Simulation summary

Ta<sub>2</sub>Sn<sub>2</sub>S<sub>7</sub>Se (space group P3m1), uniaxially strained by +0.75% along [11-20] by r2SCAN+D3(BJ) -> density of states within about 0.4 eV of the Fermi level 0.306 states/eV per atom, energy relative to the unstrained cell 0.529 meV/atom, uniaxial stress, positive in tension 1.016 GPa
AgGa3P2Se2 (space group P-4m2) by vdW-DF3-opt1 -> formation energy -0.38 eV/atom
MgCo<sub>6</sub>P<sub>4</sub> (space group P-6m2) by r2SCAN -> lattice constant a 6.496 Å, lattice constant c 3.344 Å, density 6.819 g/cm³, mean distance to the nearest neighbour 2.251 Å; vs lab value: a = 6.609, c = 3.38 Å (diffraction)
RuNiSi2 (space group Cm) by HSE06 (remark: doubtful: it includes the strain energy of another functional's geometry) -> formation energy -0.63 eV/atom
ScGaY2N4 (space group Cmmm) by LDA -> formation energy -1.61 eV/atom
Ca<sub>2</sub>ZnH<sub>3</sub>O<sub>3</sub>F<sub>3</sub> (space group Cm) by r2SCAN -> density 2.832 g/cm³, mean distance to the nearest neighbour 1.474 Å, lattice constant a 5.958 Å, lattice constant b 10.25 Å, lattice constant c 5.268 Å, β of the conventional cell 112.5 °
CaMg<sub>3</sub>Te<sub>4</sub> (space group Pm-3m) by LDA -> volume 26.4 Å³/atom
VFeRhPt (space group Pmmm), uniaxially strained by +1% along [001] by r2SCAN (remark: doubtful) -> density of states within about 0.2 eV of the Fermi level 0.507 states/eV per atom, mean Fermi velocity 3.917 10⁵ m/s, spin polarisation near the Fermi level -75.41 %, largest spin moment on one atom 3.160 μB, energy relative to the unstrained cell 0.920 meV/atom, uniaxial stress, positive in tension 2.035 GPa